DFT results

We ran DFT-PBEsol on TiVO4 [P-421m] (-1.5% uniaxial deformation along [110]) and found that its mean strain normal to the load axis is 0.423 %.
When InGaScAs3 [I4mm] is calculated with DFT-PBE, the crystal density is 5.593 g/cm3, the average nearest-neighbor distance is 2.679 Å, the lattice parameter along the a axis is 3.785 Å, the c lattice constant is 18.83 Å and the ⟨dNN⟩ (As site, 5-fold coordination) is 2.736 Å.
We ran HSEsol on CaPtF6 [R-3] and found that its theoretical smallest valence-to-conduction band gap at the same k-point is 4.702 eV.
When HfSiCSn [P3m1] is calculated with rev-vdW-DF2, the density of electronic states g(E) within roughly 0.4 eV on either side of the Fermi level is 0.529 states/eV per atom.
When Y2Ag5Al [R-3m] is calculated with PET-OMat-S (machine-learned potential), the E_f is -0.3 eV atom⁻¹.
We ran DFT-PBEsol on ordered Sn0.5Ge0.25Si0.25 [P-4m2] and found that its min. optical phonon freq. at Γ (imag. as negative) is 57.98 cm⁻¹.
In experiments on Ba2TiZrO6 (alloy, Pm-3m), the band gap is 3.3 eV (diffuse reflectance). When Ba2TiZrO6 [P4/mmm] is calculated with HSE06+D3(BJ), the theoretical band-gap energy is 3.7 eV.
We ran AM05 on MnFeCo3Ni3 [P4mm] and found that its E_f is 0.0 eV atom⁻¹.